Calculated properties

GGA-PBEsol predicts that Sc₆TaO₁₂ (R3̄) has a volume per atom of 11.3 A^3/atom.

DSH predicts that α-UH₂O₄ (+3% equibiaxial strain in (100), other strain components zero) has a computed energy gap of 6.20 eV.

r²SCAN predicts that Sr₂Fe₂O₅ (Pbcm) (uniaxially strained by +0.8% along [010]) has a volume per atom of 13.5 A^3/atom. In experiments on unstrained Sr2Fe2O5 (Ima2), the volume is 13.57 Å³/atom (diffraction).

DD-r²SCANH predicts that C₁₀H₈I₂N₂Pt (C2/c) has a computed lowest direct bandgap of 3.597 eV.